Simulation summary

1. BeSe₂ (Pnnm, no. 58): DFT-r2SCAN volume 17.8 Å³ per atom
2. Mg₂Sc₃AlO₈ (R3̄m, no. 166): rigid-ion Morse (force field) volume 11.4 Å³ per atom
3. CoPtNi₃Al₅ (I4mm, no. 107), +1.5% biaxial strain in the (001) plane: DFT-PBEsol volume 12.2 Å³ per atom
4. In₄AlSb₂As₃ (R3m, no. 160): DFT-r2SCAN volume 30.0 Å³ per atom
5. Cu₃AuAg₂Zn₈ (Pm, no. 6), at 10 GPa: DFT-r2SCAN (remark: doubtful: the cell's symmetry or starting geometry may have kept it from a lower structure) volume 13.3 Å³ per atom
6. CoCl₂ (Fm3̄m, no. 225): DFT (LDA) (remark: not the ground state) volume 16.9 Å³ per atom; vs experiment: CoCl2 (R-3m): volume = 21.09 Å³/atom (diffraction)
7. WSSe (P6̄m2, no. 187), P-6m2 order with 7% unlike pairs: r2SCAN+D3(BJ) volume 19.2 Å³ per atom
8. AuIn2SnBi (P3m1): BLYP volume 32.3 Å³ per atom